* α-SnS (Pnma), -0.75% uniaxial strain along [010]: LDA (remark: doubtful: it relaxed to a cell whose proportions differ from the given one's by over 8%; without LO-TO splitting) highest Γ-point phonon frequency 273 cm⁻¹
* TiAuZn (No. 99): r2SCAN calculated density 10.74 g/cm^3, average nearest-neighbor distance 2.744 angstrom, lattice parameter along the a axis 2.949 angstrom, unit-cell parameter c 11.02 angstrom, mean radius of the first coordination shell around the gold site 2.953 angstrom
* Cs2SN2 (R-3m): BEEF-vdW softest optical mode frequency at q = 0 (negative if unstable) 59.86 cm⁻¹
* TlLiCu₂Br₄ (No. 23): HSEsol theoretical band-gap energy 3.58 eV
* Ca2Rh3Co (R-3m): PBEsol (remark: without LO-TO splitting) highest Γ-point phonon frequency 271 cm⁻¹
* La₄Ti₃O₁₂ (No. 148), (112̄0) plane strained biaxially by +2.4%, remaining dimensions unchanged: HISS theoretical band-gap energy 5.27 eV; vs measured: La4Ti3O12 (R-3): optical gap = 3.9 eV (at an unstated temperature, from a diffuse-reflectance Tauc plot, on a powder)
* CoNi5 (P4/mmm), -1.6% uniaxial strain along [110]: r²SCAN+rVV10 magnetic moment 0.93 Bohr magnetons per atom
* CuPt-type Ga₂AsSb: r2SCAN V/N 25.8 Å³/atom
* Sr₂ThAg₂S₅ (No. 12): SG4 softest optical mode frequency at q = 0 (negative if unstable) 49.61 cm⁻¹
* CdZn₇S₈ (No. 156): PBEsol formation enthalpy -0.79 eV/atom
* MoCo₂B₂ (No. 139), lattice fixed to that of NbCo₂B₂: LDA (VWN) near-Fermi-level density of states (DOS, window half-width ≈ 0.2 eV) 0.665 states/eV per atom
* Nb₃S₂ (No. 139): HSE06+D3(BJ) formation enthalpy -1.00 eV/atom